F2O6P2Zr (space group P-3m1) (+2% equibiaxial strain in (0001)) was studied in HSE06+D3(BJ), where its computed E_g equals 5.83 eV.

Within r2SCAN+D3(BJ)-ATM, Mg3Zn2Se5 (space group R-3m) is found to have a computed E_g of 1.09 eV.

Within DFT-PBEsol, IrNbZn (space group P-62m) is found to have a computed E_g of 0.00 eV.

Ag2BaS2 (space group P-3m1) was studied in M08-SO, where its computed E_g equals 3.71 eV.

Within DFT-HSE06, AlAs3Ga7N5 (space group P3m1) (-3% equibiaxial strain in (0001)) is found to have a computed E_g of 0.00 eV.

Within mBJ, BaPb3O4 (space group I4mm) (on the lattice of SrPb3O4) is found to have a computed E_g of 2.74 eV.

Pt3W (space group Pm-3m) (cell parameters taken from WNi3) was studied in rev-vdW-DF2, where its computed E_g equals 0.00 eV.

Ga2AlPSb2 (space group P3m1) (-0.75% uniaxial strain along [1-100]) was studied in DFT-PBEsol, where its computed E_g equals 0.00 eV.

Within DFT-HSE06, TaPt (space group Pmma) (-1% uniaxial strain along [001]) is found to have a computed E_g of 0.00 eV. Experimentally, unstrained TaPt (phase not stated) has a band gap of 0 eV (a metal, no gap).

Within DSH, CdI2-type silicon disulfide (space group P-3m1) (-1.5% equibiaxial strain in (0001)) is found to have a computed E_g of 2.60 eV.

MoRu3 (space group Pmm2) was studied in DFT-r2SCAN, where its computed E_g equals 0.00 eV.

Sc2S3 (space group R-3) was studied in DFT-r2SCAN, where its computed E_g equals 1.78 eV. Measurements on Sc2S3 (Fddd) find a band gap of 2.53 eV (powder, diffuse reflection spectroscopy).

Within DFT-HSE06, Ba2Cu3O6Sr (space group C2/m) is found to have a computed E_g of 0.00 eV.

Within DFT-r2SCAN, PtS6SnTi (space group R3) is found to have a computed E_g of 0.81 eV.

Be2Br3I (space group Cm) was studied in rVV10, where its computed E_g equals 4.50 eV.

Within DFT-HSE06, 2H-zinc sulfide (-0.8% [11-20] uniaxial strain) is found to have a computed E_g of 3.28 eV. In the lab, unstrained ZnS (2H, P63mc) shows a band gap of 3.91 eV (2 K, gap at Gamma).